Simulation summary

rhombohedral Ca3ScCrO6 (space group R-3c, No. 167) by r2SCAN meta-GGA -> maximum local spin moment 2.770 μB
rhombohedral GaAlO3 (space group R-3, No. 148), uniaxial strain ∥ [0001]: -1.2% by PET-OMAD-S (machine-learned potential) -> E_strain 1.405 meV per atom, uniaxial stress (tension positive) -4.135 GPa
orthorhombic WRe (space group Cmmm, No. 65), (100) in-plane biaxial strain of +2%, no out-of-plane cell relaxation by SevenNet-l3i5 (machine-learned potential) (remark: without LO-TO splitting) -> ω_max(Γ) 193 cm^-1
tetragonal BaAl2TiO6 (space group P4/mmm, No. 123) by r2SCAN meta-GGA (remark: doubtful: it includes the strain energy of another functional's geometry) -> ΔEf -2.84 eV atom⁻¹
orthorhombic BaTiO3, uniaxial strain ∥ [010]: +2% by DFT (PBE) -> volume 13.8 Å³/atom; vs expt.: unstrained BaTiO3 (Amm2): volume = 12.87 Å³/atom (diffraction)
monoclinic Pd2AuAg (space group C2/m, No. 12), under an applied pressure of 10 GPa by DFT (PBE) -> cell parameter a 9.280 angstrom, unit cell dimension b 2.796 angstrom, c 4.862 angstrom, ρ_calc 13.83 g/cm³, mean NN distance 2.794 angstrom, smallest first-neighbour distance of palladium 2.793 angstrom
PbPt3S4Se4 (space group P2/m) by DFT (PBEsol) (remark: doubtful: it includes the strain energy of another functional's geometry) -> ΔEf -0.26 eV atom⁻¹
diamond (C), uniaxial strain ∥ [110]: -0.5% by GFN1-xTB (tight binding) -> computed VBM–CBM gap 5.95 eV; vs expt.: unstrained C (diamond, Fd-3m): band gap = 5.5 eV
rock-salt LiCl by DFT-LDA -> volume 15.5 Å³/atom; vs expt.: volume = 17.00 Å³/atom (diffraction)
monoclinic Cd3In2GeO8 (space group Cm, No. 8) by DFT (PBEsol) -> ΔEf -1.40 eV atom⁻¹
hexagonal TaNbMo2Co12 (space group P-6m2, No. 187) by PET-OMat-S (machine-learned potential) -> Hill-averaged shear modulus GH 114.8 GPa, VRH-averaged elastic modulus E 294.8 GPa, C11 394.4 GPa, C12 173.0 GPa, C13 122.2 GPa, C33 420.3 GPa
orthorhombic Pb2TiHfO6 (space group Pmm2, No. 25) by SevenNet-0 (machine-learned potential) (remark: without LO-TO splitting) -> ω_max(Γ) 686 cm^-1
hexagonal Mn2SbPb (space group P-6m2, No. 187), +2% (0001) biaxial strain by DFT (PBE) -> ε⊥ (normal to the (0001) plane) -1.416 %
trigonal CdHgZnS3 (space group P3m1, No. 156), +4.5% [1-100]/[11-20] shear strain by DFT (PBEsol) -> computed VBM–CBM gap 0.43 eV
Co4HfZrSi4 (space group C2/m), +0.75% uniaxial strain along [001] by DFT (PBE) -> volume 13.6 Å³/atom
hexagonal Mo2SeTe3 (space group P-6m2, No. 187), ordered, space group P3m1, 15% unlike pairs by DFT-LDA -> volume 23.4 Å³/atom